Computed values

ordered In₀.₈Ga₀.₂Te [Cmcm, #63] | r2SCAN+rVV10 | density ρ: 5.56 g/cm^3 | ΔE vs. competing phases: 8 meV per atom | energy of cohesion: 3.04 eV/atom
O3 Sc2 [Pna2₁, #33], (010) surface | r2SCAN meta-GGA | surface energy: 1.55 J/m2
Al7IrW12O48 [P1] | r2SCAN meta-GGA | cell volume per atom: 15.6 A^3/atom
H1 Si3 Y5 [P6₃/mcm, #193] | r2SCAN meta-GGA | density ρ: 4.52 g/cm^3 | ΔE vs. competing phases: 6 meV per atom | energy of cohesion: 4.90 eV/atom | DOS at the Fermi level: 0.47 per eV per atom
Be2 Cl4 S3 Se3 Sn3 [P1̄, #2], (001) surface | r2SCAN meta-GGA | surface energy: 0.02 J/m2
Ga1 S16 Sc31 Se32 [C2/m, #12], (101̄) surface | r2SCAN meta-GGA | surface energy: 0.50 J/m2
K2Hg3S4 [Pbcn] | HSE06 hybrid DFT | calculated energy gap: 2.68 eV
B6 In2 Mo3 Nb3 Tl1 [Pmmn, #59], non-spin-polarized | r2SCAN+rVV10 | cell volume per atom: 14.0 A^3/atom
Br3 V1 [Fddd, #70] | r2SCAN+rVV10 | cell volume per atom: 27.3 A^3/atom
Cd2SiAs2Br2 [I-42d] | HSE06 hybrid DFT | calculated energy gap: 1.45 eV
Ge4 Y1 [P3̄m1, #164] | r2SCAN meta-GGA | net spin moment: 0.00 μB per atom
B12 Mg1 Si2 [Pbam, #55] | r2SCAN meta-GGA | cell volume per atom: 9.4 A^3/atom [experiment: B12 Mg1 Si2 (Pnma): volume = 9.35 Å³/atom (diffraction)]
Zn18GaZr20N40 [P1] | r2SCAN meta-GGA | net spin moment: 0.00 μB per atom
Ba1 O2 Zn1 [P3₁21, #152] | derived from HSE06, and from the study of self-trapping (r2SCAN, with the carrier's self-interaction removed), with any spin-orbit correction | calculated conduction band minimum relative to the small hole polaron level, with any spin-orbit correction to Eg: 3.12 eV
LiTiPd2 [Fm-3m], (110) surface | r2SCAN meta-GGA | E_vac − EF: 4.08 eV
Al1 C6 Cs2 Mn1 N6 [Fm3̄m, #225] | r2SCAN+rVV10 | density ρ: 3.31 g/cm^3 | ΔE vs. competing phases: 39 meV per atom | energy of cohesion: 5.69 eV/atom
Ba1 Hg1 Te2 [I4/mcm, #140] | HSE06 hybrid DFT | calculated smallest direct band-gap energy Eg,dir: 2.00 eV | calculated band gap including spin-orbit coupling: 1.72 eV
Co2 K1 Nd2 Si2 [I4/mmm, #139] | r2SCAN+rVV10 | density ρ: 4.72 g/cm^3 | ΔE vs. competing phases: 79 meV per atom | DOS at the Fermi level: 0.41 per eV per atom
Fe1 Mg2 O8 Ta2 [C2/c, #15] | r2SCAN+U | bulk modulus B0: 146 GPa
Al5 Gd1 Lu2 O12 [I4₁/acd, #142] | an estimate of Ce³⁺'s light (PBEsol ΔSCF and a learned potential's force constants) | estimated Stokes shift of the Ce³⁺ emission: 0.18 eV | estimated FWHM of each of the two Ce³⁺ emission bands at 300 K: 180 meV
Ge3 Rh1 Ru2 [P2₁2₁2₁, #19], (100) surface | r2SCAN meta-GGA | surface energy: 1.44 J/m2
Co2 Zn1 [P2₁/m, #11], double counting: fixed, kelvin: 600 | r2SCAN+DMFT at 600 K with a fixed double counting, paramagnetic | calculated paramagnetic-phase band gap from dynamical mean-field theory: 0.0 eV
Ba1 Na2 O2 [P3̄m1, #164] | r2SCAN+rVV10 | cell volume per atom: 16.6 A^3/atom
YSc3Hf5Ge8Se24 [Cm] | r2SCAN meta-GGA | shear modulus G: 20 GPa | modulus of elasticity in tension: 49 GPa